crystal  space group  case  functional  remark  result  experiment
Co1 Cu1 Rh4 Ti6  I4/mmm  -  LDA  doubtful: it includes the strain energy of another functional's geometry  E_mix (ref. Ti₃CoRh₂ and Ti₃CuRh₂, both P4/mmm) 9.880 meV atom⁻¹  -
BaZnSn  C2/m  -  PBEsol  doubtful  V/N 27.7 Å³ per atom  BaZnSn (P63/mmc): volume 31.37 Å³/atom (diffraction)
In2Sc2AlN5  R3m  -  PBEsol  -  formation energy from the elements -0.96 eV per atom  -
As1 Ga3 N2  P3m1  under biaxial strain of +2% in the (101̄0) plane  PBEsol  doubtful  ΔE vs. the undeformed cell 6.949 meV atom⁻¹  -